Calculated properties

TaNbGe2Si2 (space group C2/m) by SOGGA -> V/N 15.0 A^3/atom
RhAsS (space group P213) by r2SCAN meta-GGA -> V/N 16.3 A^3/atom
SeSi₂TeZr₂ (space group P4mm) by DFT-LDA (remark: doubtful: it includes the strain energy of another functional's geometry) -> ΔEf -1.00 eV atom⁻¹
Mg2AgAlSe4 (space group I-42m) by PET-OMAD-S (machine-learned potential) -> bulk modulus 52 GPa
CrNi₈V (space group P4/m), (001) plane strained biaxially by +1.2% by r2SCAN meta-GGA -> lowest optical phonon frequency at Γ (imaginary shown as negative) 154.4 cm⁻¹
Al₃Ga₂InSb₆ (space group P3m1), at 1 GPa by MACE-MPA-0 (machine-learned potential) (remark: without LO-TO splitting) -> ω_max(Γ) 297 cm⁻¹
AuLaS₂ (space group P2₁/m) by HSEsol -> computed lowest direct band-gap energy E_dir 2.205 eV
chalcopyrite AGS, +1.5% uniaxial deformation along [001] by DFT (PBEsol) (remark: without LO-TO splitting) -> ω_max(Γ) 350 cm⁻¹; vs expt.: unstrained AgGaS2 (I-42d): highest zone-centre phonon = 368.3 cm⁻¹ (E(TO) mode)
ScRh3 (space group Pm-3m), on the lattice of TaRh3 by DFT (PBEsol) -> N(E) within ~0.2 eV of EF 0.902 states/eV per atom, average band velocity magnitude at EF 4.060 10⁵ m/s
Ga4AlAs2Sb3 (space group Imm2) by HISS -> V/N 25.9 A^3/atom
LiSe₃V (space group Cm) by r2SCAN meta-GGA -> ρ 3.797 g/cm^3, mean nearest-neighbour distance 2.311 Å, unit-cell edge length a 12.88 Å, b lattice parameter 3.891 Å, unit-cell edge length c 5.738 Å, angle β between the conventional lattice vectors a and c 116.3 degrees
MoNb₆Sn (space group Pm3̄) by HSE06 hybrid DFT -> polycrystalline shear modulus in the Voigt-Reuss-Hill approximation 79.77 GPa, VRH Young's modulus 210.4 GPa, single-crystal elastic constant C11 347.3 GPa, single-crystal elastic constant C12 117.0 GPa, single-crystal elastic constant C44 62.14 GPa, Voigt-Reuss-Hill Poisson ratio ν_VRH 0.319
aluminium antimonide (AlSb) (space group F4̄3m), (110) plane strained biaxially by +2.4% by r2SCAN meta-GGA -> lowest optical phonon frequency at Γ (imaginary shown as negative) 297.3 cm⁻¹, Tr(κL)/3 at 300 K 66.36 W m-1 K-1, average κL at 300 K (isotopically pure) 72.80 W m-1 K-1; vs expt.: unstrained AlSb (F-43m): thermal conductivity = 57 W/(m K) (300 K, handbook value)
RbTlIn2Cl4 (space group P2/m), +3.6% biaxial strain in the (010) plane by OFR2 -> computed lowest direct band-gap energy E_dir 2.040 eV
TaCoNi (space group Imma) by r2SCAN meta-GGA (remark: doubtful: the cell and its end members may not have kept one structure) -> TaCo₂–TaNi₂ mixing energy (Fd3̄m endmembers as reference) 15.25 meV per atom
C₃N₃NbTi₅ (space group P4mm) by r2SCAN meta-GGA -> ΔEf -1.43 eV atom⁻¹